DFT results

zinc gallate spinel, -1.5% uniaxial strain along [111]; PBEsol (remark: without LO-TO splitting); maximum zone-center phonon frequency (no LO-TO splitting) 689 cm-1 [experiment: unstrained ZnGa2O4 (Fd-3m): highest zone-centre phonon 714 cm⁻¹ (Raman)]
Al$_{3}$GaSnAs$_{2}$Se [Cm]; optB86b-vdW; CBM effective mass 0.09 m_0
indium gallium aluminum phosphide InGa$_{3}$Al$_{3}$P$_{7}$ [R3m]; PBEsol (remark: doubtful); static dielectric constant κ 12.0
Al-La-Y compound AlLa$_{2}$Y [P4/mmm], on the lattice of MgLa2Y; optB88-vdW; DOS near E$_{F}$ (about ±0.2 eV) 1.565 states/eV per atom; avg. Fermi velocity v$_{F}$ 2.538 10⁵ m/s
Mn-Pt-Ni compound Mn$_{4}$Pt$_{3}$Ni [P4/mmm], on the lattice of Mn4Co3Ni; PBEsol+DMFT; theoretical energy band gap 0.00 eV
Mg-Y-Au-Ga compound MgYAuGa [F$\bar{4}$3m], +2% uniaxial strain along [110], other dimensions held; LDA (remark: doubtful); DOS near E$_{F}$ (about ±0.2 eV) 0.333 states/eV per atom
francium rubidium silver telluride FrRbAg$_{2}$Te$_{2}$ [P$\bar{3}$m1], at 3 GPa; HISS; volume per atom 33.2 Å³ per atom
LiAlSiO$_{4}$ [I$\bar{4}$]; r²SCAN; volume per atom 11.5 Å³ per atom [experiment: LiAlSiO4 (Pna21): volume 11.54 Å³/atom (diffraction)]
TaNbAsP [Imm2]; PBEsol+DMFT; largest paramagnetic-state d-shell local moment at long times 0.000 μ_B; max. instantaneous d moment 1.719 μ_B; quasiparticle mass renormalisation 1.044
Na$_{2}$In$_{4}$ICl$_{5}$ [C2/m]; r²SCAN (remark: doubtful); orientationally averaged effective hole mass (harmonic average) 0.845 m_0
cadmium manganese phosphide CdMnP [P4/nmm]; r2SCAN+rVV10; DOS near E$_{F}$ (about ±0.2 eV) 0.316 states/eV per atom; near-E$_{F}$ spin polarization 2.74 %; largest on-site spin moment 3.714 μ_B
Fe$_{6}$Co$_{3}$Si$_{2}$Ge [C2/m]; r²SCAN; theoretical energy band gap 0.00 eV
magnesium molybdenum nitride MgMoN$_{2}$ [P6$_{3}$/mmc]; AM05; volume per atom 9.5 Å³ per atom [experiment: volume 9.68 Å³/atom (298 K, diffraction)]
Nb-Rh compound NbRh [P4/mmm], +0.8% biaxial strain in the (100) plane; LDA (remark: without LO-TO splitting); maximum zone-center phonon frequency (no LO-TO splitting) 227 cm-1
YW$_{2}$Si$_{2}$C [P4/mmm]; SevenNet-l3i5 (machine-learned potential); bulk modulus K 172 GPa
β-manganese monoboride, -2% biaxial strain in the (100) plane; HSE06; net magnetic moment μ 1.50 Bohr magnetons per atom [experiment: unstrained MnB (Pnma): saturation moment per atom 0.96 μB (0 K)]
InAl$_{2}$GaAs$_{2}$Sb$_{2}$ [Pm]; r²SCAN; frequency of the lowest Γ-point optical mode (negative values denote imaginary frequencies) 44.50 cm-1
In$_{2}$PbBr$_{2}$I$_{2}$ [C2/m]; PBEsol; CBM effective mass 0.44 m_0
ZnSiSe$_{3}$ [R$\bar{3}$]; TASK; CBM effective mass 0.50 m_0
AgAlSiTe$_{3}$Se [P1]; PET-OMAD-S (machine-learned potential); volume per atom 28.2 Å³ per atom
Sr2OBrI [C2/m]; PBEsol; ΔH$_{f}$ -2.41 eV/atom
Mn-Fe-Pt-Ni compound MnFePt$_{2}$Ni$_{4}$ [C222]; r2SCAN+rVV10; net magnetic moment μ 1.31 Bohr magnetons per atom
ordered AlP$_{0.25}$As$_{0.75}$ [Amm2]; r²SCAN; CBM effective mass 0.31 m_0
Y-Ru-Zn compound Y$_{2}$RuZn$_{2}$ [I4/mmm], on the lattice of Sc2RuZn2; optB88-vdW; DOS near E$_{F}$ (about ±0.2 eV) 0.418 states/eV per atom